PdAg5Sn2 (Pmm2), +1% biaxial strain parallel to (100) by MACE-MPA-0 (machine-learned potential) => atomic volume 19 Å³/atom
RbLaTiO4 (I4mm), -2.4% biaxial strain parallel to (100) by DFT-PBEsol => strain energy 8.790 meV atom⁻¹, average of the two in-plane principal stresses (tension taken as positive) -3.503 GPa
SnGe3Si2N8 (Pm) by MACE-MPA-0+D3(BJ) (machine-learned potential) (remark: without LO-TO splitting) => ω_max(Γ) 940 cm^-1
Ti3SnO8 (C2/m) by WC => calculated minimum direct band gap 1.533 eV
Na2HfMoO6 (R3), +1% uniaxial strain along [1-100] by DFT-PBEsol => atomic volume 12 Å³/atom
ScGaAlN3 (P3m1), fixed ScInAlN3 cell by GW (G₀W₀@PBE) => calculated minimum direct band gap 2.851 eV
LaYScAlO6 (R3), +0.8% biaxial strain parallel to (10-10) by PET-MAD-S 1.6 (machine-learned potential) => atomic volume 12 Å³/atom
kyanite (Al2SiO5), uniaxial [001] strain of -1.5% by rigid-ion Morse (force field) => atomic volume 9 Å³/atom; vs experimental value: unstrained Al2SiO5 (P-1): volume = 9.17 Å³/atom (diffraction)
Ga4P3As (Cm) by revPBE+D3(BJ) => m_e* 0.10 mₑ
In4PAs3 (P-4m2) by DFT-PBEsol => atomic volume 28 Å³/atom
V2SiGe (Pmmm) by DFT-PBE (remark: doubtful: it includes the strain energy of another functional's geometry) => ΔH_f -0.2 eV atom⁻¹
Mg3P2 (Pn-3m), -0.75% biaxial strain parallel to (111) by HSE06@PBE => calculated band-gap energy 1.8 eV; vs experimental value: unstrained Mg3P2 (Ia-3): band gap = 1.6 eV (approximate value)